| formula | symmetry | case | functional | remark | result | experiment |
|---|---|---|---|---|---|---|
| Au2HgGeTe4 | I-42m | - | AM05 | - | near-Fermi-level density of states (DOS, window half-width ≈ 0.2 eV) 0.151 states/eV per atom | - |
| Ti2NiAg | Fm-3m | - | DFT-PBEsol | - | near-Fermi-level density of states (DOS, window half-width ≈ 0.2 eV) 1.675 states/eV per atom; average Fermi velocity 2.303 10⁵ m/s; elastic constant C11 145.0 GPa; elastic constant C12 153.2 GPa; elastic constant C44 25.38 GPa | - |
| RhPt3Zn4 | P4/mmm | +1.5% shear strain between [100] and [001] | DFT (r2SCAN) | - | near-Fermi-level density of states (DOS, window half-width ≈ 0.2 eV) 0.196 states/eV per atom; E_strain 1.018 meV atom⁻¹; shear stress τ 1.565 GPa | - |
| MnCu4In | F-43m | - | hybrid DFT (HSE06) | - | near-Fermi-level density of states (DOS, window half-width ≈ 0.2 eV) 0.310 states/eV per atom; spin polarization P close to the Fermi level 13.53 %; maximum site-projected spin moment 4.553 μB | MnCu4In (P63mc): ordered moment = 4.5 μB (for Mn, at 22 K, by neutron diffraction) |
| Y2ZnIn | P4/mmm | +1.2% uniaxial strain along [001] | PBEsol+SOC | - | near-Fermi-level density of states (DOS, window half-width ≈ 0.2 eV) 0.751 states/eV per atom; average Fermi velocity 3.144 10⁵ m/s | - |
| TiP | Fm-3m | on the lattice of AlP | rSCAN | - | near-Fermi-level density of states (DOS, window half-width ≈ 0.2 eV) 0.679 states/eV per atom; average Fermi velocity 5.112 10⁵ m/s | - |
| TiNb2Mo5 | I4/mmm | - | LDA (VWN) | - | near-Fermi-level density of states (DOS, window half-width ≈ 0.2 eV) 0.760 states/eV per atom | - |
| Mo4W3Al | Pmmm | on the lattice of Ta4W3Al | DFT-PBEsol | - | near-Fermi-level density of states (DOS, window half-width ≈ 0.2 eV) 0.827 states/eV per atom | - |
| CoGa2 | P4/mmm | +1% biaxial strain in the (110) plane | r²SCAN+rVV10 | - | near-Fermi-level density of states (DOS, window half-width ≈ 0.2 eV) 0.509 states/eV per atom; average Fermi velocity 5.564 10⁵ m/s; isotropically averaged Drude plasma energy 5.944 eV; directionally averaged resistivity–mean free path product 9.331 10⁻¹⁶ Ω m²; E_strain 2.232 meV atom⁻¹; direction-averaged in-plane stress σ_ip (positive for tension) 2.434 GPa | - |
| V6Nb | R-3 | - | DFT (r2SCAN) | - | near-Fermi-level density of states (DOS, window half-width ≈ 0.2 eV) 1.536 states/eV per atom | - |
| Hf2Nb2CN3 | P-3m1 | - | HSE03 | - | near-Fermi-level density of states (DOS, window half-width ≈ 0.2 eV) 0.257 states/eV per atom | - |
| Cu2SnTe3 | Imm2 | - | DFT (LDA) | - | near-Fermi-level density of states (DOS, window half-width ≈ 0.2 eV) 0.152 states/eV per atom | - |
| NbMo2 | Cmme | - | DFT (r2SCAN) | - | near-Fermi-level density of states (DOS, window half-width ≈ 0.2 eV) 0.558 states/eV per atom; isotropically averaged Drude plasma energy 6.870 eV; directionally averaged resistivity–mean free path product 8.407 10⁻¹⁶ Ω m² | - |
| Ni2AgZn | Fm-3m | at 16 GPa | DFT (LDA) | - | near-Fermi-level density of states (DOS, window half-width ≈ 0.2 eV) 0.330 states/eV per atom | - |
| HfTiCN | Pmma | - | OFR2 | - | near-Fermi-level density of states (DOS, window half-width ≈ 0.2 eV) 0.423 states/eV per atom | - |
| Mg2HfGeSe6 | R3 | - | DFT-PBEsol | - | near-Fermi-level density of states (DOS, window half-width ≈ 0.2 eV) 0.133 states/eV per atom; Voigt–Reuss–Hill shear modulus 20.65 GPa; Hill Young's modulus E_H 55.72 GPa; elastic constant C11 94.98 GPa; elastic constant C12 58.22 GPa; elastic constant C13 41.06 GPa | - |
| Ca2RhPt3 | R-3m | +6.75% shear strain between [1-100] and [0001] | hybrid DFT (HSE06) | - | near-Fermi-level density of states (DOS, window half-width ≈ 0.2 eV) 0.315 states/eV per atom; E_strain 16.83 meV atom⁻¹; shear stress τ 4.363 GPa | - |
| Z-phase TaCrN | - | +1.5% biaxial strain in the (001) plane, other dimensions held | AM05 | - | near-Fermi-level density of states (DOS, window half-width ≈ 0.2 eV) 0.382 states/eV per atom; E_strain 12.71 meV atom⁻¹; direction-averaged in-plane stress σ_ip (positive for tension) 12.17 GPa | - |
| TiPd2 | Immm | - | TM | - | near-Fermi-level density of states (DOS, window half-width ≈ 0.2 eV) 0.550 states/eV per atom; average Fermi velocity 3.842 10⁵ m/s | - |
| PdAuIn2 | P-3m1 | -3% biaxial strain in the (0001) plane | LDA+SOC | - | near-Fermi-level density of states (DOS, window half-width ≈ 0.2 eV) 0.495 states/eV per atom; average Fermi velocity 7.867 10⁵ m/s | - |
| FeGa2Te4 | P-42m | -3.6% uniaxial strain along [001] | WC | not the ground state | near-Fermi-level density of states (DOS, window half-width ≈ 0.2 eV) 0.349 states/eV per atom; spin polarization P close to the Fermi level -78.00 %; maximum site-projected spin moment 3.044 μB | - |
| Pt2PdSi | Fmmm | - | LAK | - | near-Fermi-level density of states (DOS, window half-width ≈ 0.2 eV) 0.229 states/eV per atom | - |
| ZrAu | Cmcm | on the lattice of ZrRh | hybrid DFT (HSE06) | - | near-Fermi-level density of states (DOS, window half-width ≈ 0.2 eV) 0.664 states/eV per atom; average Fermi velocity 3.141 10⁵ m/s | - |
| W2SiGe | P2/m | - | DFT-PBEsol | - | near-Fermi-level density of states (DOS, window half-width ≈ 0.2 eV) 0.652 states/eV per atom; average Fermi velocity 6.692 10⁵ m/s; Voigt–Reuss–Hill shear modulus 69.03 GPa; Hill Young's modulus E_H 187.2 GPa; isotropically averaged Drude plasma energy 7.927 eV; directionally averaged resistivity–mean free path product 6.060 10⁻¹⁶ Ω m² | - |
| CaNiPN | P4/nmm | - | OFR2 | - | near-Fermi-level density of states (DOS, window half-width ≈ 0.2 eV) 0.393 states/eV per atom | - |
| TiWGeSi3 | C2 | - | MS0 | - | near-Fermi-level density of states (DOS, window half-width ≈ 0.2 eV) 0.325 states/eV per atom | - |
| BaSrIr4Ge4 | Cmmm | on the lattice of SrCaIr4Ge4 | HISS | - | near-Fermi-level density of states (DOS, window half-width ≈ 0.2 eV) 0.208 states/eV per atom | - |
| LaCoCu2 | R3m | - | r²SCAN+rVV10 | - | near-Fermi-level density of states (DOS, window half-width ≈ 0.2 eV) 0.839 states/eV per atom; average Fermi velocity 3.124 10⁵ m/s | - |
| Ni3Sn | I4/mmm | -3% biaxial strain in the (110) plane | hybrid DFT (HSE06) | - | near-Fermi-level density of states (DOS, window half-width ≈ 0.2 eV) 0.394 states/eV per atom; average Fermi velocity 6.905 10⁵ m/s; E_strain 16.42 meV atom⁻¹; direction-averaged in-plane stress σ_ip (positive for tension) -5.877 GPa | - |
| Cu3Ti | Fm-3m | - | hybrid DFT (HSE06) | - | near-Fermi-level density of states (DOS, window half-width ≈ 0.2 eV) 0.610 states/eV per atom; average Fermi velocity 4.427 10⁵ m/s | - |
| ZrNi2Si2 | I4/mmm | +2.4% biaxial strain in the (001) plane | DFT (r2SCAN) | - | near-Fermi-level density of states (DOS, window half-width ≈ 0.2 eV) 0.497 states/eV per atom; E_strain 11.22 meV atom⁻¹; direction-averaged in-plane stress σ_ip (positive for tension) 5.234 GPa | - |
| Ni2AuAl | P4/mmm | - | DFT (r2SCAN) | doubtful: the average over energy may be far from the value at the Fermi level itself, and can even change the other way | near-Fermi-level density of states (DOS, window half-width ≈ 0.2 eV) 0.388 states/eV per atom | - |